According to DFT (PBE), ScInO3 [R32, #155] has a bulk modulus of 163 GPa. According to BLYP+D3, CdMgCl4 [C2/m, #12] has a bulk modulus of 35 GPa. According to MACE-MPA-0 (machine-learned potential), face-centered cubic Zr has a bulk modulus of 83 GPa. As measured, Zr (hexagonal, P63/mmc) has a bulk modulus of 91 GPa. According to SevenNet-0 (machine-learned potential), GaAl2AsSb2 [P3m1] has a bulk modulus of 50 GPa. According to PET-OMat-S (machine-learned potential), trigonal Se has a bulk modulus of 8 GPa. When it is measured, the bulk modulus is 9.1 GPa (hexagonal, 298 K). According to PET-MAD-S 1.6 (machine-learned potential), KWN2F [P4/mmm] has a bulk modulus of 157 GPa. According to PET-OMAD-S (machine-learned potential), Ge3P4 [Fd-3m] has a bulk modulus of 86 GPa. At the MACE-MPA-0 (machine-learned potential) level, RhCo [Imma, #74] shows a bulk modulus of 222 GPa. At the r2SCAN meta-GGA level, VSiC2 [P3m1, #156] shows a bulk modulus of 218 GPa. At the MACE-MPA-0 (machine-learned potential) level, PdCuSn8 [C222, #21] shows a bulk modulus of 51 GPa. At the DFT (PBEsol) level, rock-salt ScN shows a bulk modulus of 216 GPa. In the lab, it shows a bulk modulus of 221 GPa (powder, synchrotron XRD in a diamond anvil cell to 53.9 GPa). According to MACE-MPA-0 (machine-learned potential), Pt3Ni3GeSi2 [Pm, #6] has a bulk modulus of 179 GPa. According to SevenNet-0 (machine-learned potential), PbCaV2O6 [P4/mmm] has a bulk modulus of 151 GPa. According to DFT (PBEsol), SnAlS2F [P4/mmm, #123] has a bulk modulus of 95 GPa. According to SevenNet-l3i5 (machine-learned potential), Fe3SSe2 [P-3m1, #164] has a bulk modulus of 82 GPa. At the PET-OMAD-S (machine-learned potential) level, Y2Ga3AlN6 [Cm, #8] shows a bulk modulus of 152 GPa. At the DFT (PBEsol) level, MgO shows a bulk modulus of 161 GPa. As measured, it has a bulk modulus of 163 GPa (periclase). At the DFT (PBEsol) level, wurtzite GaAs shows a bulk modulus of 66 GPa. As measured, GaAs (cubic, F-43m) has a bulk modulus of 75 GPa. According to PET-OMat-S (machine-learned potential), fluorite-type CoSi2 [Fm-3m, #225] has a bulk modulus of 178 GPa. Experiment gives CoSi2 (Fm-3m) a bulk modulus of 158 GPa (298 K, 660 A film on Si(100), from fitted C11 and C12, Brillouin scattering). At the SevenNet-0 (machine-learned potential) level, Co10Pd5Ni [Pm, #6] shows a bulk modulus of 168 GPa. At the MACE-MPA-0 (machine-learned potential) level, Ge2Sc2Te5 [Cm, #8] shows a bulk modulus of 30 GPa. At the PET-OMat-S (machine-learned potential) level, CaSn2Pb [P4/mmm, #123] shows a bulk modulus of 42 GPa. At the DFT (PBE) level, ZnTiCTe [R3m, #160] shows a bulk modulus of 45 GPa. According to SevenNet-l3i5 (machine-learned potential), SnS [Fm-3m, #225] (at the lattice parameters of PbS) has a bulk modulus of 39 GPa. In the lab, SnS (Pnma) shows a bulk modulus of 36.6 GPa (synchrotron powder XRD under pressure).